When Hf$_4$CO$_2$N (space group P4/mmm, tetragonal) (keeping the Ti$_4$CO$_2$N lattice) is calculated with GGA-PBEsol, the DOS near E$_F$ (about ±0.4 eV) is 0.270 states/eV per atom. We ran PBEsol+DMFT on La4CuO7 (space group C2/m) (+0.8% uniaxial strain along [100]) and found that its maximum long-time d-shell magnetic moment in the paramagnetic phase is 0.102 μ_B, its largest unscreened (instantaneous) d-shell local moment is 0.744 μ_B and its ratio of the quasiparticle effective mass to the band mass is 1.418. We ran OFR2 on HfNbF$_6$ (space group P4/mmm, tetragonal) (P4/mmm ordering, 67% unlike pairs) and found that its theoretical band gap is 0.0 eV. In the lab, MnSi (P213) shows a C44 of 121.5 GPa (cubic B20, single crystal, 300 K, resonant ultrasound spectroscopy), an ordered moment of 0.4 μB (cubic B20, for Mn, helimagnetic ordered state) and a Debye temperature of 660 K (B20, from elastic constants). When B20 MnSi (space group P213) is calculated with GGA-PBEsol, the elastic stiffness constant C$_{44}$ is 155.8 GPa, the max. atomic spin moment m$_s$ is 0.947 μ_B, the ν (Hill average) is 0.219, the polycrystalline longitudinal sound velocity is 8.279 km/s, the transverse sound velocity v$_t$ of the polycrystalline aggregate is 4.964 km/s and the θ$_D$ from the mean sound velocity is 731.5 K. We ran PET-OMat-S (machine-learned potential) on Pd8Zn2P (space group C2/m) and found that its wavenumber of the lowest-lying optical phonon at the Brillouin zone centre (negative if imaginary) is -67.27 cm-1. We ran r²SCAN on ScInGaTiO$_6$ (space group R3, rhombohedral) and found that its volume per atom is 11 Å³ per atom. We ran RS-DDH on C$_2$N$_2$Te$_2$ (space group P2$_1$2$_1$2$_1$, orthorhombic) (external pressure of 4 GPa) and found that its theoretical band gap is 3.0 eV. When Cs3RhCl6 (space group R-3, no. 148) is calculated with HSE, the formation energy is -1.6 eV atom⁻¹. We ran PET-OMAD-S (machine-learned potential) on LaInMgTeSe$_2$ (space group Pm, monoclinic) and found that its volume per atom is 32 Å³ per atom. Experimentally, Ga2PAs (alloy, F-43m) has a band gap of 2.0 eV (300 K). We ran HSE on Ga$_2$PAs (space group R$\bar{3}$m, rhombohedral) and found that its theoretical band gap is 1.1 eV. We ran LDA on Sn$_2$PbSi$_5$ (space group Cmm2, orthorhombic) and found that its theoretical band gap is 0.0 eV. When Ca$_2$AgGe$_2$ (space group C2/m, monoclinic) is calculated with MACE-MPA-0 (machine-learned potential) (remark: without LO-TO splitting), the top zone-centre optical mode is 210 cm-1. We ran r²SCAN on Ca$_4$SnSiO$_8$ (space group Cmmm, orthorhombic) and found that its average electron effective mass is 0.43 m_e. We ran r²SCAN on Ta$_4$AuC$_2$As (space group P$\bar{6}$m2, hexagonal) (+0.8% (0001) biaxial strain) (remark: doubtful: the average over energy may be far from the value at the Fermi level itself, and can even change the other way) and found that its DOS near E$_F$ (about ±0.2 eV) is 0.301 states/eV per atom. When CaAl$_2$P$_2$ (space group P6$_3$/mmc, hexagonal) is calculated with HSE, the theoretical band gap is 0.9 eV. We ran r²SCAN on PbCdSn$_2$Se$_4$ (space group Cccm, orthorhombic) (remark: doubtful: it includes the strain energy of another functional's geometry) and found that its energy difference ΔE with respect to the I4/mmm ordered configuration is 7.936 meV/atom. When C10H12N2 (space group P21/c) is calculated with r2SCAN+rVV10, the directional harmonic mean hole mass ⟨1/m$_h$*⟩⁻¹ is 2.083 m_e. When Pb3Ti2SnO9 (space group Cm) is calculated with revTPSS (remark: doubtful: it includes the strain energy of another functional's geometry), the formation energy is -2.0 eV atom⁻¹. We ran HSE on Hf3B2N (space group P-3m1) and found that its volume per atom is 13 Å³ per atom. We ran LDA on InBi4Se7 (space group P-3m1) (+1% biaxial strain in the (0001) plane) (remark: doubtful: the average over energy may be far from the value at the Fermi level itself, and can even change the other way) and found that its DOS near E$_F$ (about ±0.4 eV) is 0.249 states/eV per atom. We ran HSE on AlInTeS5 (space group P1) and found that its theoretical direct band gap is 2.668 eV and its directional harmonic mean hole mass ⟨1/m$_h$*⟩⁻¹ is 1.071 m_e. We ran LDA on Cu$_3$Ga$_3$SiSe$_8$ (space group P$\bar{4}$, tetragonal) (remark: doubtful: it includes the strain energy of another functional's geometry) and found that its formation energy is -0.4 eV atom⁻¹. We ran MACE-MPA-0 (machine-learned potential) on Cu$_5$Zn$_2$Ga (space group I4/mmm, tetragonal) (+3.6% [110] uniaxial strain, lateral dimensions fixed) and found that its strain energy is 8.483 meV/atom and its σ (uniaxial, tension positive) is 5.514 GPa. We ran GGA-PBEsol on Ru2IrCo3Ni2 (space group Pmmm) (+0.75% biaxial strain in the (001) plane) and found that its lattice parameter along the a axis is 3.602 Å, its unit cell dimension b is 3.631 Å, its unit cell dimension c is 7.160 Å, its ρ is 12.21 g/cm3, its average nearest-neighbor distance is 2.516 Å and its min. Ni–1NN distance is 2.496 Å.